Calculated properties

Task: estimate the PET-MAD-S 1.6 (machine-learned potential) result for the vanadium cobalt nickel silicide V$_2$CoNiSi$_8$ in R3m (ε$_{biax}$ = +1% in the (0001) plane).
Answer: mean atomic volume 14.0 A^3/atom

Q: What does DFT-PBE give for Bi5Sb3 in R3m (-0.8% uniaxial strain along [11-20])?
A: The mean atomic volume is 35.1 A^3/atom.

Q: What does DFT (LDA) give for wurtzite InAs?
A: The mean atomic volume is 27.6 A^3/atom.
Measurements on InAs (F-43m) find a volume of 27.79 Å³/atom (diffraction).

Task: estimate the PW91 result for BaSrTiSnO$_6$ in Pmmm.
Answer: mean atomic volume 13.5 A^3/atom

Task: estimate the DFT-PBE result for rutile HfO2 in P42/mnm.
Answer: mean atomic volume 12.7 A^3/atom
In the lab, HfO2 (P21/c) shows a volume of 11.53 Å³/atom (diffraction).

Task: estimate the DFT-PBEsol result for the gallium antimonide GaSb in I$\bar{4}$m2 (uniaxially strained by -1.5% along [110]).
Answer: mean atomic volume 22.6 A^3/atom

Q: What does PBE+D3(BJ) give for MoSeTe in P$\bar{6}$m2 (ε$_{biax}$ = +1% in the (0001) plane)?
A: The mean atomic volume is 22.0 A^3/atom.

Q: What does PET-OMat-S (machine-learned potential) give for the lanthanum yttrium indium oxide LaYIn$_2$O$_6$ in P4/mmm (pressurized to 1.5 GPa)?
A: The mean atomic volume is 14.1 A^3/atom.

Task: estimate the DFT-PBEsol result for the magnesium cadmium gallium oxide MgCdGa$_4$O$_8$ in F$\bar{4}$3m (uniaxially strained by -1% along [110]).
Answer: mean atomic volume 11.0 A^3/atom

Q: What does SevenNet-l3i5 (machine-learned potential) give for the titanium cadmium tin carbide Ti$_4$CdSnC$_2$ in P$\bar{6}$m2?
A: The mean atomic volume is 15.2 A^3/atom.

Task: estimate the PET-MAD-S 1.6+D3(BJ) (machine-learned potential) result for Ga4TeSeS2 in P3m1, no. 156.
Answer: mean atomic volume 24.2 A^3/atom

Q: What does PET-OMAD-S+D3(BJ) (machine-learned potential) give for AlB$_3$N$_4$ in Pmm2 (pressurized to 2 GPa)?
A: The mean atomic volume is 9.6 A^3/atom.

Task: estimate the r2SCAN+D3(BJ) result for Cs4CdAsP in R3m.
Answer: mean atomic volume 45.9 A^3/atom

Task: estimate the DFT-PBEsol result for orthorhombic CsPbBr3 in Pnma.
Answer: mean atomic volume 36.7 A^3/atom
When it is measured, the volume is 39.83 Å³/atom (diffraction).

Task: estimate the rigid-ion Morse (force field) result for Mg2GeO4 in P-3m1 (+0.8% uniaxial strain along [11-20]).
Answer: mean atomic volume 11.4 A^3/atom
When unstrained Mg2GeO4 (Fd-3m) is measured, the volume is 10.01 Å³/atom (diffraction).

Q: What does PBE+D3(BJ) give for Te in Pm-3m?
A: The mean atomic volume is 31.8 A^3/atom.
As measured, Te (P3121) has a volume of 33.94 Å³/atom (diffraction).

Task: estimate the CHGNet 0.3.0 (machine-learned potential) result for chalcopyrite BeSiAs$_2$ in I$\bar{4}$2d.
Answer: mean atomic volume 19.4 A^3/atom

Q: What does DFT-PBEsol give for the lithium tantalum oxide LiTaO$_3$ in R$\bar{3}$c (pressurized to 4 GPa)?
A: The mean atomic volume is 10.4 A^3/atom.
As measured, LiTaO3 (R3c) at ambient pressure has a volume of 10.57 Å³/atom (293 K, diffraction).

Q: What does rev-vdW-DF2 give for the gold thallium iodide AuTlI$_4$ in P2$_1$/c?
A: The mean atomic volume is 39.8 A^3/atom.

Task: estimate the PBE+D3(BJ) result for Sc2I3Br3 in R3.
Answer: mean atomic volume 33.7 A^3/atom

Q: What does DFT-PBE give for Mg$_3$SmMnCu intermetallic in Cmmm?
A: The mean atomic volume is 21.2 A^3/atom.

Q: What does DFT-r2SCAN give for ZrO2 in P42/nmc?
A: The mean atomic volume is 11.3 A^3/atom.
Experiment gives it a volume of 11.13 Å³/atom (diffraction).

Task: estimate the AM05 result for AuNiSeTe in R3m (pressurized to 12 GPa).
Answer: mean atomic volume 17.1 A^3/atom

Q: What does DFT-PBEsol give for GaAlBi2 in R3m?
A: The mean atomic volume is 31.9 A^3/atom.

Q: What does DFT-PBE give for the scandium niobium silicide ScNbSi$_2$ in Pmc2$_1$?
A: The mean atomic volume is 16.4 A^3/atom.

Q: What does MACE-MPA-0 (machine-learned potential) give for CuPtMn$_2$ intermetallic in F$\bar{4}$3m (remark: not the ground state)?
A: The mean atomic volume is 13.8 A^3/atom.

Q: What does DFT-PBEsol give for H$_2$TaNbO$_6$ in R3?
A: The mean atomic volume is 8.9 A^3/atom.

Q: What does DFT-PBEsol give for the magnesium hafnium zirconium oxide Mg$_2$HfZrO$_6$ in P4/mmm?
A: The mean atomic volume is 13.4 A^3/atom.

Q: What does DFT-r2SCAN give for B1 NbC?
A: The mean atomic volume is 11.3 A^3/atom.
Experiment gives it a volume of 11.16 Å³/atom (diffraction).

Task: estimate the rev-vdW-DF2 result for PbAs$_2$CSe$_5$ in P3m1.
Answer: mean atomic volume 21.9 A^3/atom

Q: What does Tersoff (force field) give for 2H-SiC (uniaxially strained by -2.25% along [11$\bar{2}$0])?
A: The mean atomic volume is 10.2 A^3/atom.
As measured, unstrained SiC (P63mc) has a volume of 10.34 Å³/atom (diffraction).

Q: What does MACE-MPA-0 (machine-learned potential) give for the zirconium sulfide ZrS$_2$ in P4$_2$/nmc?
A: The mean atomic volume is 21.0 A^3/atom.